First-principles data

AlAsBiIn (space group R3m) by PBE+D3(BJ) => volume 30.7 Å³/atom
GaN3Sc2 (space group P-3m1) by LAK => calculated band gap 1.43 eV
Mg6SSeTe4 (space group P3) by SevenNet-l3i5 (machine-learned potential) => elastic constant C44 13.02 GPa, Poisson's ratio (Hill average) 0.324, longitudinal speed of sound in a polycrystal 3.979 km/s, transverse speed of sound in a polycrystal 2.031 km/s, elastic Debye temperature 215.5 K
Cd5S5SeZn (space group P2) by PBEsol => formation energy -0.63 eV/atom
CdCoSeTe (space group Cm), on the lattice of CdMnSeTe by PBE => magnetic moment 0.00 μB/atom
AlCu (space group P-6m2), +1% uniaxial strain along [1-100] by PBE => lattice constant a 2.814 Å, lattice constant c 4.059 Å, density 5.443 g/cm³, mean distance to the nearest neighbour 2.593 Å, shortest distance from Al to its first shell of neighbours 2.593 Å, longest distance from Al to its first shell of neighbours 2.814 Å [experimental value: unstrained AlCu (η, C2/m): density = 5.31 g/cm³]
As2GaIn2Sb (space group P3m1), keeping the In2GaP2Sb lattice by WC => calculated band gap 0.00 eV
LaNbO8TaTi (space group P2) by r2SCAN => density 6.411 g/cm³, mean distance to the nearest neighbour 1.962 Å, lattice constant a 5.064 Å, lattice constant b 5.739 Å, lattice constant c 5.251 Å, β of the conventional cell 92.22 °
6H-CSi, P63mc before relaxation by PBEsol => formation energy -0.27 eV/atom [experimental value: formation enthalpy = -65.2 kJ/mol, or -0.338 eV/atom (6H, 298 K)]
β-NiZn (space group Pm-3m) by AM05 (remark: doubtful: the average over energy may be far from the value at the Fermi level itself, and can even change the other way) => density of states within about 0.4 eV of the Fermi level 0.504 states/eV per atom
As2Ga5P4Sb (space group Cm) by PBE (remark: doubtful: so small a gap may close between the k-points) => calculated band gap 0.03 eV
BaO12Sb4Sr (space group P2/m), biaxially strained by -1.5% in the (001) plane by PBE => lattice constant a 5.293 Å, lattice constant b 9.171 Å, lattice constant c 5.755 Å, density 5.373 g/cm³, mean distance to the nearest neighbour 2.081 Å, shortest distance from Ba to its first shell of neighbours 2.678 Å
Cd3S2Se2Zn (space group Pm) by PBEsol => hole mass (harmonic mean over directions) 0.210 m_e
BiMn2SbYb (space group P3m1), under uniaxial strain of +1.6% in the [0001] direction, other dimensions fixed by PBEsol (remark: 4f levels left out) => calculated band gap 0.00 eV
MoO6Te (space group P4mm) by PBE => volume 14.0 Å³/atom
Ga2InN3 (space group P3m1), +2.25% shear, axes [11-20] and [0001] by PW91 (remark: doubtful: the differences between the cells may be largely numerical noise or rounding) => electron effective mass 0.09 m_e
GeO8Si2Zr (space group I-4m2) by PBE => density 4.580 g/cm³, mean distance to the nearest neighbour 1.713 Å, lattice constant a 6.462 Å, lattice constant c 6.043 Å, mean distance from the Ge site to its 8 nearest neighbours 2.139 Å
MoS4Sn (space group P-6m2) by vdW-DF2 => volume 22.6 Å³/atom
rhombohedral BiFeO3 (space group R3c), +1.6% uniaxial strain along [0001] by PET-OMat-S (machine-learned potential) (remark: not the ground state) => volume 13.1 Å³/atom [experimental value: unstrained BiFeO3 (R3c): volume = 12.47 Å³/atom (295 K, diffraction)]
Ca2H4MgO10Sb2 (space group P-1) by MACE-MPA-0 (machine-learned potential) => lowest optical phonon at the zone centre (negative if imaginary) 86.30 cm⁻¹
AlAs2In3P2 (space group Cm) by HSE06@PBE => calculated smallest direct gap 1.352 eV
Se2V (space group P-3m1) by r2SCAN+rVV10 (remark: not the ground state; doubtful) => mean Fermi velocity 1.899 10⁵ m/s
Mg2S4SeZn3 (space group R3m), uniaxially strained by +1.5% along [11-20] by PBE => volume 22.1 Å³/atom
MoPt (space group P-3m1) by SevenNet-l3i5 (machine-learned potential) => volume 16.0 Å³/atom